DFT results

| Compound | Symmetry | Method | Result | measured |
|---|---|---|---|---|
| monoclinic Na2Co5O10 | C2/m, no. 12 | r2SCAN+U | highest magnetic moment on any atom 1.04 Bohr magnetons; magnetization 0.00 T; min(E_non-FM) − EFM -19 meV per magnetic atom | - |
| trigonal MgFe2O3 | P-3m1, no. 164 | HSE | mean atomic volume 9.8 A^3/atom | - |
| hexagonal PaBeGe | P6_3/mmc, no. 194 | r²SCAN | E_form -0.47 eV/atom | - |
| orthorhombic NaFeO2 | Pna2_1, no. 33 | r²SCAN | mean atomic volume 13.4 A^3/atom | volume = 13.60 Å³/atom (diffraction) |